DFT results

When PdAuO2 (No. 12) is calculated with DFT (r2SCAN), the volumetric mass density is 10.02 g/cm3, the mean nearest-neighbour (NN) spacing is 2.019 Å, the unit-cell parameter a is 12.45 Å, the b lattice parameter is 3.045 Å, the c-axis lattice parameter is 6.187 Å and the conventional-cell β is 108.6 degrees. When KAg2Sb (No. 225) is calculated with PET-OMat-S (machine-learned potential), the minimum optical phonon frequency ω_min at the Γ point (imaginary modes negative) is -27.53 cm^-1. When Hf2Ti2Al3 (No. 191) is calculated with hybrid DFT (HSE06), the ΔHf is -0.30 eV/atom. We ran DFT (PBEsol) on AlB3P2Bi2 (Cmm2) and found that its minimum optical phonon frequency ω_min at the Γ point (imaginary modes negative) is -117.4 cm^-1. We ran DFT (r2SCAN) on Mo ((111) plane strained biaxially by +1.6%) and found that its V/N is 15.9 Å3/atom. As measured, unstrained Mo (Im-3m) has a volume of 15.58 Å³/atom (diffraction). When HfRh6Ga (No. 123) is calculated with DFT (PBEsol), the compression modulus is 245 GPa. When K4GaBr5 (No. 79) ((001) plane strained biaxially by +1%) is calculated with hybrid DFT (HSE06), the theoretical lowest direct band-gap energy E_dir is 4.386 eV. When 3R-NbSe2 (No. 160) is calculated with optB88-vdW, the V/N is 22.8 Å3/atom. Measurements on it find a volume of 21.62 Å³/atom (diffraction).